Computed values

## Zn4S2SeTe [No. 156], uniaxially strained by -2% along [0001]
r2SCAN meta-GGA results
unit-cell edge length a: 4.004 angstrom
unit-cell edge length c: 25.66 angstrom
calculated density: 4.962 g/cc
mean NN distance: 2.383 angstrom
minimum distance from S to its nearest neighbors: 2.303 angstrom
first-shell S bond distance (max.): 2.401 angstrom

## NiRuF6 [No. 149], uniaxially strained by -1% along [1-100]
r2SCAN meta-GGA results
unit-cell edge length a: 4.789 angstrom
unit-cell edge length c: 4.627 angstrom
calculated density: 4.904 g/cc
mean NN distance: 1.940 angstrom
minimum distance from Ru to its nearest neighbors: 1.924 angstrom
first-shell Ru bond distance (max.): 1.952 angstrom

## Ti2Pd2GaSb [No. 40]
r2SCAN meta-GGA results
unit-cell edge length a: 8.567 angstrom
lattice parameter b: 8.594 angstrom
unit-cell edge length c: 12.11 angstrom
calculated density: 7.450 g/cc
mean NN distance: 2.571 angstrom
minimum distance from Ti to its nearest neighbors: 2.474 angstrom

## WRuCu [No. 107]
r2SCAN meta-GGA results
unit-cell edge length a: 3.136 angstrom
unit-cell edge length c: 8.399 angstrom
calculated density: 14.01 g/cc
mean NN distance: 2.617 angstrom
minimum distance from W to its nearest neighbors: 2.615 angstrom
first-shell W bond distance (max.): 3.136 angstrom

## Ge2TeS3 [C2], -1% uniaxial strain along [010]
HSE06 hybrid DFT results
unit-cell edge length a: 10.80 angstrom
lattice parameter b: 5.731 angstrom
unit-cell edge length c: 6.135 angstrom
calculated density: 3.713 g/cc
mean NN distance: 2.286 angstrom
minimum distance from Ge to its nearest neighbors: 2.231 angstrom

## C12H4I4O2S4 [P-1], +0.5% biaxial strain in the (100) plane
r2SCAN+rVV10 results
unit-cell edge length a: 6.851 angstrom
lattice parameter b: 7.487 angstrom
unit-cell edge length c: 9.793 angstrom
calculated density: 3.118 g/cc
mean NN distance: 1.426 angstrom
minimum distance from O to its nearest neighbors: 1.239 angstrom
observed: C12H4I4O2S4 (P-1): a = 7.1, b = 7.729, c = 9.751 Å (single crystal, 300 K, synchrotron single-crystal X-ray diffraction, on the paper's own axes)

## Hg5SSeTe3 [R3m], -1.6% biaxial strain in the (0001) plane
r2SCAN meta-GGA results
unit-cell edge length a: 4.440 angstrom
unit-cell edge length c: 55.98 angstrom
calculated density: 7.802 g/cc
mean NN distance: 2.699 angstrom
minimum distance from Te to its nearest neighbors: 2.795 angstrom
first-shell Te bond distance (max.): 2.836 angstrom

## CdAl2O4 [Imma], +3% biaxial strain in the (001) plane
HSE06 hybrid DFT results
unit-cell edge length a: 5.969 angstrom
lattice parameter b: 6.217 angstrom
unit-cell edge length c: 8.200 angstrom
calculated density: 5.029 g/cc
mean NN distance: 1.887 angstrom
minimum distance from Al to its nearest neighbors: 1.799 angstrom

## MnFe5PtCo [No. 38]
DFT (PBEsol) results
unit-cell edge length a: 2.834 angstrom
lattice parameter b: 8.178 angstrom
unit-cell edge length c: 8.155 angstrom
calculated density: 10.34 g/cc
mean NN distance: 2.439 angstrom
minimum distance from Mn to its nearest neighbors: 2.418 angstrom

## Fe3CoPt4 [No. 12]
DFT (PBEsol) results
unit-cell edge length a: 8.329 angstrom
lattice parameter b: 3.787 angstrom
unit-cell edge length c: 7.576 angstrom
calculated density: 15.71 g/cc
mean NN distance: 2.640 angstrom
lattice parameter β (conventional cell): 117.1 °

## Pb2HfSnO6 [No. 123]
r2SCAN meta-GGA results
unit-cell edge length a: 4.110 angstrom
unit-cell edge length c: 8.159 angstrom
calculated density: 9.729 g/cc
mean NN distance: 2.211 angstrom

## Mo3S5Se [P3m1]
r2SCAN+D3(BJ) results
unit-cell edge length a: 3.193 angstrom
unit-cell edge length c: 18.57 angstrom
calculated density: 5.341 g/cc
mean NN distance: 2.415 angstrom

## AgGaTe2 [I-42d]
HSE06 hybrid DFT results
unit-cell edge length a: 6.374 angstrom
unit-cell edge length c: 12.15 angstrom
calculated density: 5.825 g/cc
mean NN distance: 2.681 angstrom
minimum distance from Ag to its nearest neighbors: 2.797 angstrom
first-shell Ag bond distance (max.): 2.797 angstrom
observed: a = 6.301, c = 11.96 Å (chalcopyrite, 298 K), density = 6.08 g/cm³ (chalcopyrite, 298 K)

## carbon ditelluride [No. 62]
HSE06+D3 results
remark: doubtful: two programs disagree under rVV10
unit-cell edge length a: 9.365 angstrom

## Zr2Zn3Ga [Fmmm]
r2SCAN meta-GGA results
unit-cell edge length a: 6.488 angstrom
lattice parameter b: 8.543 angstrom
unit-cell edge length c: 14.78 angstrom
calculated density: 7.268 g/cc
mean NN distance: 2.620 angstrom

## Y2H2BrI3 [No. 156], 20% unlike-species pairs, P3m1 ordering
HSE06+D3 results
unit-cell edge length a: 3.937 angstrom
unit-cell edge length c: 15.46 angstrom
calculated density: 5.124 g/cc
mean NN distance: 2.664 angstrom

## chalcopyrite magnesium germanium arsenide
HSE06 hybrid DFT results
unit-cell edge length a: 5.955 angstrom
unit-cell edge length c: 11.11 angstrom
calculated density: 4.162 g/cc
mean NN distance: 2.480 angstrom
minimum distance from As to its nearest neighbors: 2.435 angstrom
first-shell As bond distance (max.): 2.614 angstrom

## RbHg2InTe4 [No. 23]
r2SCAN meta-GGA results
unit-cell edge length a: 7.415 angstrom
lattice parameter b: 9.006 angstrom
unit-cell edge length c: 9.528 angstrom
calculated density: 5.803 g/cc
mean NN distance: 2.838 angstrom

## BiZnPTe [No. 166], under biaxial strain of -1% in the (0001) plane
HSE06+D3 results
unit-cell edge length a: 4.089 angstrom
unit-cell edge length c: 42.04 angstrom
calculated density: 7.087 g/cc
mean NN distance: 2.719 angstrom
minimum distance from Bi to its nearest neighbors: 2.978 angstrom
first-shell Bi bond distance (max.): 3.060 angstrom

## PrCuO3 [No. 167]
DFT (PBEsol) results
unit-cell edge length a: 5.485 angstrom
unit-cell edge length c: 12.73 angstrom
calculated density: 7.585 g/cc
mean NN distance: 2.025 angstrom
minimum distance from Pr to its nearest neighbors: 2.228 angstrom
first-shell Pr bond distance (max.): 2.228 angstrom

## InCuO [R-3m]
r2SCAN meta-GGA results
unit-cell edge length a: 6.009 angstrom
unit-cell edge length c: 19.25 angstrom
calculated density: 6.434 g/cc
mean NN distance: 1.995 angstrom

## Cs3K2AgSb2 [No. 166], under biaxial strain of -2.4% in the (10-10) plane
HSE06 hybrid DFT results
unit-cell edge length a: 6.331 angstrom
unit-cell edge length c: 29.02 angstrom
calculated density: 4.178 g/cc
mean NN distance: 3.301 angstrom
minimum distance from Cs to its nearest neighbors: 3.690 angstrom
first-shell Cs bond distance (max.): 4.489 angstrom

## CoAl2SO8 [Cmmm], +0.8% biaxial strain in the (001) plane
HSE06 hybrid DFT results
unit-cell edge length a: 5.911 angstrom
lattice parameter b: 6.280 angstrom
unit-cell edge length c: 5.463 angstrom
calculated density: 4.471 g/cc
mean NN distance: 1.716 angstrom
minimum distance from Al to its nearest neighbors: 1.809 angstrom

## thiourea phase V (CH4N2S), pressurized to 6 GPa
HSE06+D3 results
unit-cell edge length a: 6.525 angstrom
lattice parameter b: 7.881 angstrom
unit-cell edge length c: 5.196 angstrom
calculated density: 1.892 g/cc
mean NN distance: 1.136 angstrom
minimum distance from C to its nearest neighbors: 1.322 angstrom
observed: CH4N2S (Pnma): a = 7.657, b = 8.588, c = 5.485 Å (diffraction, on the paper's own axes)

## FeSi [P21/c], +0.8% uniaxial strain along [100]
r2SCAN meta-GGA results
unit-cell edge length a: 4.366 angstrom
lattice parameter b: 4.393 angstrom
unit-cell edge length c: 5.150 angstrom
calculated density: 6.420 g/cc
mean NN distance: 2.301 angstrom
minimum distance from Si to its nearest neighbors: 2.301 angstrom
observed: unstrained FeSi (P213): density = 6.1 g/cm³

## pyrochlore Y2V2O7, under biaxial strain of +2.25% in the (111) plane
r2SCAN meta-GGA results
unit-cell edge length a: 10.10 angstrom
calculated density: 5.063 g/cc
mean NN distance: 2.003 angstrom
minimum distance from Y to its nearest neighbors: 2.182 angstrom
first-shell Y bond distance (max.): 2.188 angstrom
(111) out-of-plane strain: -1.745 %
observed: unstrained Y2V2O7 (Fd-3m): a = 10.014 Å (X-ray diffraction)

## Ba2BiTaO6 [C2/m], -3% biaxial strain in the (010) plane
HSE06 hybrid DFT results
unit-cell edge length a: 10.13 angstrom
lattice parameter b: 6.194 angstrom
unit-cell edge length c: 5.911 angstrom
calculated density: 8.344 g/cc
mean NN distance: 2.128 angstrom
minimum distance from Ba to its nearest neighbors: 2.591 angstrom

## rock-salt HfC [Fm-3m]
DFT (PBEsol) results
unit-cell edge length a: 4.609 angstrom
calculated density: 12.92 g/cc
mean NN distance: 2.305 angstrom
observed: a = 4.638 Å, density = 12.3 g/cm³ (cubic, 293 K)

## SnGeSi4N8 [No. 82]
HSE06 hybrid DFT results
unit-cell edge length a: 6.631 angstrom
unit-cell edge length c: 6.736 angstrom
calculated density: 4.662 g/cc
mean NN distance: 1.759 angstrom

## YCoIn5 [No. 123], uniaxially strained by +0.8% along [001]
r2SCAN meta-GGA results
unit-cell edge length a: 4.540 angstrom
unit-cell edge length c: 7.514 angstrom
calculated density: 7.741 g/cc
mean NN distance: 2.838 angstrom
minimum distance from Y to its nearest neighbors: 3.210 angstrom
first-shell Y bond distance (max.): 3.243 angstrom
observed: unstrained YCoIn5 (P4/mmm): a = 4.551, c = 7.433 Å

## Na2MnSnSe4 [No. 82], uniaxially strained by +1.2% along [001]
DFT (PBEsol) results
unit-cell edge length a: 6.806 angstrom
unit-cell edge length c: 9.759 angstrom
calculated density: 3.934 g/cc
mean NN distance: 2.588 angstrom
minimum distance from Se to its nearest neighbors: 2.465 angstrom
first-shell Se bond distance (max.): 2.980 angstrom

## CaYCo [No. 63], spin-paired calculation
r2SCAN meta-GGA results
unit-cell edge length a: 3.932 angstrom
lattice parameter b: 21.74 angstrom
unit-cell edge length c: 3.842 angstrom
calculated density: 3.801 g/cc
mean NN distance: 2.846 angstrom